According to HSE06+D3, B2BiKO6 in R-3 has a volume of 13.0 Å³ per atom. At the GGA-PBEsol level, the (10-11) facet of AlNbTe2 (aluminum niobium telluride) in P-3m1 shows a work function of 4.03 eV. According to r²SCAN, Lu4Pd2N (lutetium palladium nitride) in Fd-3m has a magnetic moment of 0.00 Bohr magnetons per atom. According to r²SCAN, the (0001) facet of MgPt3TlSb (magnesium platinum thallium antimonide) in P6_3/mmc (remark: on the MgSb side of (0001), nearest to Mg and Sb) has a H2O dissociation barrier starting from the gas-phase molecule at the r2SCAN level of 0.11 eV, a r2SCAN E_act for H2O_ads dissociation of 1.02 eV and a r2SCAN saddle-point energy for H2O dissociation of 0.11 eV. According to r²SCAN, the (001) surface of Pt2SnSb in Pmmn has a γ_surf of 0.68 J/m^2. According to r²SCAN, Zn2Ga2O5 (zinc gallium oxide) in Cmcm has a calculated E_gap of 1.44 eV. According to r²SCAN, PbMg2O4 (lead magnesium oxide) in Imma has a modulus of elasticity in shear of 64 GPa and a Young modulus of 164 GPa. According to r2SCAN+U, a neutral missing O atom (v_O) in Cr3Li3Mg2O16Si4 in C2/m has a change in net spin moment caused by a single vacancy of 0.00 Bohr magnetons. According to r²SCAN, Al8K7NO15Sr in P-1 has a modulus of elasticity in shear of 44 GPa and a Young modulus of 110 GPa. At the r²SCAN level, V4Ni12Cu3Zn in P4mm shows a volume of 11.1 Å³ per atom. At the r²SCAN level, O4SSiSr3 in Pnma shows a volume of 18.6 Å³ per atom. According to HSE, KS2Sb in R-3 has a calculated minimum direct band gap of 3.19 eV and a volumetric mass density of 2.96 g/cc. In the lab, KS2Sb (C2/c) shows a band gap of 1.67 eV (polycrystal, 300 K, database entry flagged as not calculated) and a density of 3.19 g/cm³ (direct density measurement). According to r²SCAN, intermetallic PtPbBi in P-62m has a ΔHf of -0.15 eV atom⁻¹. At the r2SCAN+U level, Mn8O40Si15V in P-1 shows a volumetric mass density of 4.09 g/cc and a formation energy with respect to competing phases of 69 meV atom⁻¹. At the r²SCAN level, Bi2Ge5Lu4Mg5O24 in I-42d shows a volumetric mass density of 6.99 g/cc and a cohesive energy of 5.56 eV atom⁻¹. According to r2SCAN+rVV10, the (321) facet of Ga17As15 (gallium arsenide) in I-43m has a γ_surf of 1.02 J/m^2.